DFT results

CdCu2O3 (Cmmm) | mTASK | calculated energy band gap 0.0 eV
AgBC4N4 (P-43m), +1.6% uniaxial strain along [001], other dimensions held | HSE06 | calculated energy band gap 6.1 eV
Te (R-3) | sX-LDA | calculated energy band gap 1.1 eV; vs experimental value: Te (helical chains): band gap 0.33 eV
Rh2O3(II)-type Fe2O3, -2.25% biaxial strain in the (100) plane | PBEsol | calculated energy band gap 0.0 eV; vs experimental value: unstrained Fe2O3 (rhombohedral corundum, R-3c): band gap 2.06 eV (powder, UV-vis diffuse reflectance)
CrZn2Se4 (P-42m) | HSE06 (remark: doubtful) | calculated energy band gap 0.7 eV
SnFe3 (P6_3/mmc), -0.5% biaxial strain in the (10-10) plane | PBEsol+DMFT | calculated energy band gap 0.0 eV
Mg2BaP2O8 (P-3) | HSE06 | calculated energy band gap 6.7 eV
rutile VO2 (P4_2/mnm), +1.12% shear strain between [110] and [001] | PBEsol+DMFT | calculated energy band gap 0.0 eV; vs experimental value: unstrained VO2 (monoclinic M): band gap 0.7 eV (approximate, insulating low-temperature phase)
Pb2SrBr6 (R-3m) | r2SCAN | calculated energy band gap 2.9 eV
Al4B3N6P (R3m) | HSE06 | calculated energy band gap 0.9 eV
Be3MgSe4 (P-43m), +1.5% biaxial strain in the (001) plane | HSE06 | calculated energy band gap 3.5 eV
Cd2Ag3F7 (I4/mmm), at 16 GPa | r2SCAN | calculated energy band gap 1.3 eV
PtBaSi3 (I4mm), -4.5% biaxial strain in the (001) plane | revTPSS | calculated energy band gap 0.0 eV; vs experimental value: unstrained PtBaSi3 (I4mm): band gap 0 eV (a metal, no gap)
CuAsSe4 (C2/m) | sX-LDA | calculated energy band gap 0.0 eV
V2Ni5Pd5 (Pmmm), on the lattice of Nb2Ni5Pd5 | LDA | calculated energy band gap 0.0 eV
Cu3Pd2Co2 (Imm2), +2% uniaxial strain along [100] | HSEsol | calculated energy band gap 0.0 eV
AgAl5 (Pmma) | PBEsol | calculated energy band gap 0.0 eV
Cd4HgSe5 (I-4) | HSE06 | calculated energy band gap 1.1 eV
HfAg2Se3 (C2/m) | PBEsol | calculated energy band gap 0.6 eV
Rb3KZn2Pb2 (Pm) | CAM-B3LYP | calculated energy band gap 2.5 eV
chalcopyrite CdGeAs2, at 1 GPa | HSE12s | calculated energy band gap 0.7 eV; vs experimental value: CdGeAs2 (I-42d) at ambient pressure: band gap 0.53 eV
SiSb4Te7 (P-3m1) | LDA | calculated energy band gap 0.2 eV
In2AgMnTe4 (I-42m), -3% biaxial strain in the (001) plane | r2SCAN | calculated energy band gap 0.0 eV
CoNb2 (P-3m1) | MGGAC | calculated energy band gap 0.0 eV